Simulation summary

Crystal & Symmetry & experiment & Method & Mean atomic volume [Å³/atom] \\
\hline
BaCa$_2$MgSi$_2$O$_8$ & P$\bar{3}$, trigonal & volume 12.38 Å³/atom (diffraction) & DFT-r2SCAN & 12.4 \\
ordered Hf$_{0.875}$Zr$_{0.125}$O$_2$ & P1, triclinic & - & DFT-r2SCAN & 11.2 \\
CaLaCu & I4mm, tetragonal & - & r²SCAN+rVV10 & 28.7 \\
2-MnP$_4$ & - & volume 14.61 Å³/atom (diffraction) & DFT-r2SCAN & 14.5 \\